Calculated properties

Compound  Symmetry  Case  expt.  Functional  Remark  Result
AlB$_{3}$As$_{4}$  Imm2  -  -  GFN1-xTB (tight binding)  doubtful: it relaxed to a cell whose proportions differ from the given one's by over 8%  atomic volume 16.6 Å³/atom
ordered Sn$_{0.5}$Si$_{0.5}$O$_{2}$  P2  -  -  SevenNet-l3i5 (machine-learned potential)  -  arithmetic mean of the Voigt and Reuss shear moduli 17.48 GPa; Young's modulus (Voigt–Reuss–Hill average) 41.94 GPa
NbLi$_{2}$Se$_{2}$  P-4m2  +2.4% isotropic strain within the (001) plane  -  MACE-MPA-0 (machine-learned potential)  doubtful: it relaxed to a cell whose proportions differ from the given one's by over 8%  strain-induced change in total energy 3.042 meV atom⁻¹; mean in-plane stress (negative in compression) 0.944 GPa
HgTi$_{2}$N$_{2}$  P4mm  -  -  PBEsol  doubtful: it relaxed to a cell whose proportions differ from the given one's by over 8%  atomic volume 15.6 Å³/atom
RuMoN$_{2}$  P3m1  P = 10 GPa  -  PBE+rVV10L  -  density of states within about 0.2 eV of the Fermi energy 0.634 states/eV per atom
Pd$_{5}$CuP$_{2}$As$_{2}$  Fmm2  +1.2% isotropic strain within the (010) plane  -  PBEsol  -  distance from Cu to its farthest first-shell neighbor 2.876 Å; out-of-plane strain ε$_{⊥}$ for the (010) orientation -1.485 %
ordered NiGe$_{0.25}$Si$_{0.75}$  Amm2  -0.75% isotropic strain within the (001) plane  -  MACE-MPA-0 (machine-learned potential)  -  strain-induced change in total energy 1.152 meV atom⁻¹; mean in-plane stress (negative in compression) -2.083 GPa
PdNiGe2  Pmn21  +1% uniaxial strain along [100]  -  PBE  -  density of states within about 0.2 eV of the Fermi energy 0.262 states/eV per atom; strain-induced change in total energy 0.198 meV atom⁻¹; stress along the uniaxial loading direction (positive for tension) 0.533 GPa
WO3  Pm-3m  +2% biaxial strain in the (110) plane  -  PBEsol  -  lowest zone-centre optic mode frequency (negative when imaginary) -352.9 cm⁻¹
ordered PtGe$_{0.125}$Si$_{0.875}$  Pm  -  -  SCAN  doubtful: it includes the strain energy of another functional's geometry  ΔH$_{f}$ -0.78 eV per atom
Al$_{3}$GaIn$_{2}$N$_{6}$  Cm  uniaxial strain ∥ [010]: +1.6%, transverse dimensions constant  -  PBEsol  -  direction-averaged hole mass m$_{h}$ (harmonic mean) 0.469 m₀; strain-induced change in total energy 2.722 meV atom⁻¹; stress along the uniaxial loading direction (positive for tension) 4.627 GPa
SnCa  Cmcm  -  -  PBE  -  density of states within about 0.2 eV of the Fermi energy 0.493 states/eV per atom; average electron speed at the Fermi level 4.329 10⁵ m/s
TiMoS5  Pmn21  -  -  PET-MAD-S 1.6 (machine-learned potential)  doubtful: it relaxed to a cell whose proportions differ from the given one's by over 8%  atomic volume 25.8 Å³/atom
ordered Na$_{0.5}$Li$_{0.5}$NbO$_{3}$  R3  +2% isotropic strain within the (0001) plane  -  PBEsol  -  electron effective mass 1.14 m₀
ordered In$_{0.75}$Ga$_{0.25}$Te$_{0.5}$Se$_{0.5}$  -  2D sheet, uniaxial strain ε$_{yy}$ = +2%, y in-plane and ⊥ shortest lattice vector  -  HSE06  -  calculated bandgap 2.03 eV
L21 Co$_{2}$FeSi  -  -  formation enthalpy -154 kJ/mol (powder, 298 K, high-temperature direct synthesis calorimetry)  LDA  -  ΔH$_{f}$ -0.38 eV per atom
In$_{2}$Sc$_{2}$YN$_{5}$  R-3m  -1% isotropic strain within the (11-20) plane  -  PBE  -  calculated minimum direct energy gap 1.819 eV
Na$_{2}$Te  Fm-3m  +2.4% uniaxial strain parallel to [111]  -  GW (G0W0 from PBE)  -  calculated bandgap 3.28 eV
GaTa  Pmmn  on the lattice of TiTa  -  PBE  -  density of states within about 0.4 eV of the Fermi energy 0.675 states/eV per atom
Si3GeO8  Pmmm  +1.5% uniaxial strain along [100], other dimensions held  -  rigid-ion Morse (force field)  -  strain-induced change in total energy 3.397 meV atom⁻¹; stress along the uniaxial loading direction (positive for tension) 8.224 GPa
FeMnB$_{8}$  C2/m  -  -  PBE  -  total magnetic moment per atom 0.05 μ_B/atom
EuH$_{2}$  Fm-3m  -  -  PBEsol  doubtful  density of states within about 0.2 eV of the Fermi energy 0.981 states/eV per atom; degree of spin polarisation around E$_{F}$ 90.47 %
ZrReS2Te2  P-6m2  at 1 GPa  -  r²SCAN+rVV10  -  density of states within about 0.2 eV of the Fermi energy 0.908 states/eV per atom
ordered W$_{0.25}$Mo$_{0.75}$S$_{2}$  Pmm2  +0.8% isotropic strain within the (001) plane  -  GFN1-xTB (tight binding)  doubtful: it relaxed to a cell whose proportions differ from the given one's by over 8%  direction-averaged hole mass m$_{h}$ (harmonic mean) 0.999 m₀; strain-induced change in total energy 0.864 meV atom⁻¹; mean in-plane stress (negative in compression) 0.960 GPa